Computed values

[B3LYP] hexagonal C3 Ca3 Se1 (space group P-6m2), ε = -2.25% along [0001], all other strain components zero: lowest zone-center optical phonon frequency (negative if imaginary) = 82.86 cm^-1
[r2SCAN-L] tetragonal P1 Pt5 Ti1 (space group P4/mmm), +2.25% shear, axes [110] and [001]: density of states within about 0.2 eV of the Fermi energy = 0.618 states/eV per atom, strain energy = 1.227 meV/atom, τ_shear = 1.132 GPa
[PBEsol+D3] tetragonal Ag4 Au3 Bi4 Cu1 (space group I-42m): density of states within about 0.4 eV of the Fermi energy = 0.318 states/eV per atom
[r²SCAN] orthorhombic Co1 O3 V1 (space group Cmcm): heat of formation = -2.01 eV atom⁻¹
[BEEF-vdW] cubic Ag1 Ca3 Sr1 (space group Pm-3m): cell volume per atom = 42.7 Å³/atom
[r²SCAN] BeZn4S4Te (space group R3m): computed smallest direct gap = 0.751 eV
[GW (G0W0 from r2SCAN)] tetragonal Na1 Sc1 Te2 (space group P-42_1m), lattice fixed to that of ScAgTe2: computed smallest direct gap = 1.602 eV
[r²SCAN] CuSiBiS (space group R3m): lowest zone-center optical phonon frequency (negative if imaginary) = 50.24 cm^-1, κ_lat ⊥ c at 300 K = 10.19 W/mK
[r2SCAN-L] orthorhombic In1 Zr3 (space group Pmmm): heat of formation = -0.19 eV atom⁻¹
[WC] HfZrZnGa (space group F222): density of states within about 0.4 eV of the Fermi energy = 0.671 states/eV per atom
[PET-OMAD-S (machine-learned potential)] orthorhombic Al1 As3 In3 P1 (space group Pmm2): cell volume per atom = 26.0 Å³/atom
[optB88-vdW] tetragonal Co1 Ti2 (space group I4/mmm), under 8 GPa: cell volume per atom = 13.5 Å³/atom [experiment: Co1 Ti2 (Fd-3m) at ambient pressure: volume 12.70 Å³/atom (diffraction)]
[MACE-MPA-0 (machine-learned potential)] trigonal Al2 Pd1 Pt3 Zr2 (space group P3m1): lowest zone-center optical phonon frequency (negative if imaginary) = 64.69 cm^-1
[PET-OMAD-S+D3(BJ) (machine-learned potential)] InSb (indium antimonide), under 3 GPa: directionally averaged lattice thermal conductivity κL at 300 K = 8.620 W/mK, isotopically pure lattice thermal conductivity κ_pure at 300 K, averaged over x, y and z = 8.661 W/mK [experiment: InSb (cubic, F-43m) at ambient pressure: thermal conductivity 0.17 W/(cm K), or 17 W/(m K) (300 K)]
[SevenNet-0 (machine-learned potential)] tetragonal Cu1 Ir2 Nb1 (space group P4/mmm): elastic stiffness coefficient c44 = 50.90 GPa, ν_VRH = 0.406, polycrystalline P-wave velocity = 4.732 km/s, vt (polycrystal) = 1.882 km/s, θD from the mean sound velocity = 258.5 K
[HSE06] tetragonal Ge2 Ni2 Pd1 Rh1 (space group P4mm): computed band-gap energy = 0.00 eV
[WC] orthorhombic Al1 Se4 W1 (space group Cmmm): density of states within about 0.4 eV of the Fermi energy = 0.635 states/eV per atom
[MS-B86bl] rhombohedral O2 Pb1 V1 (space group R-3m), ε_[1-100] = +2%, uniaxial: density of states within about 0.2 eV of the Fermi energy = 0.468 states/eV per atom, ⟨vF⟩ = 3.735 10⁵ m/s, spin polarisation of the electronic states near the Fermi level = 84.78 %, maximum local spin moment = 1.765 μ_B
[HSE06] Fe4Co5 (space group I4/mmm), on the lattice of Fe4Pd5 (remark: doubtful: it relaxed to a cell whose proportions differ from the given one's by over 8%): computed band-gap energy = 0.00 eV
[HSE06] monoclinic Ag3 As2 Au1 Cs1 Rb1 (space group Cm): heat of formation = -0.26 eV atom⁻¹
[BEEF-vdW] orthorhombic Co1 O3 Sr2 (space group Immm): density of states within about 0.2 eV of the Fermi energy = 0.426 states/eV per atom, spin polarisation of the electronic states near the Fermi level = -75.15 %, maximum local spin moment = 1.399 μ_B
[r²SCAN] tetragonal Ca1 Co1 Ge2 Ru1 (space group I-4m2): 300 K lattice-scattering resistivity in the basal plane = 34.91 micro-ohm cm, 300 K lattice-scattering resistivity along c = 20.31 micro-ohm cm, electron-phonon coupling constant λ = 0.347, conduction-electron mean free path at 300 K = 5.886 nm
[PBEsol] cubic Fe2 In1 Nb1 (space group Fm-3m), +2% isotropic strain within the (110) plane: cell volume per atom = 14.2 Å³/atom
[r²SCAN] SrPd4Ag (space group F-43m): computed band-gap energy = 0.00 eV
[WC] TiMoAl (space group P63/mmc): density of states within about 0.2 eV of the Fermi energy = 0.571 states/eV per atom
[LDA] Mg2C (space group Fm-3m): lowest zone-center optical phonon frequency (negative if imaginary) = 382.6 cm^-1, orientationally averaged electronic relative permittivity εr,∞ = 8.413, direction-averaged n(0) = 2.901, ne − no = 0.000
[HSE06] ScVO4 (space group I41/amd), on the lattice of DyVO4: computed smallest direct gap = 4.080 eV [experiment: unstrained ScVO4 (I41/amd): optical gap 3.49 eV (77 K, lowest band of the luminescence excitation spectrum)]
[PBEsol] cubic Ru1 Ta1 W2 (space group F-43m): K0 = 295 GPa
[r²SCAN] rhombohedral Pd1 Pt2 Se6 (space group R-3) (remark: doubtful: it includes the strain energy of another functional's geometry): heat of formation = -0.40 eV atom⁻¹
[r²SCAN] BaCdOPo (space group P63mc), +2.25% biaxial strain in the (10-10) plane, other dimensions held (remark: without LO-TO splitting): top zone-centre optical mode = 480 cm^-1
[WC] hexagonal Ga1 Ge1 Mg4 Pt2 (space group P-6m2): density of states within about 0.2 eV of the Fermi energy = 0.163 states/eV per atom
[LDA] CdHg3STe3 (space group R3m) (remark: without LO-TO splitting): top zone-centre optical mode = 247 cm^-1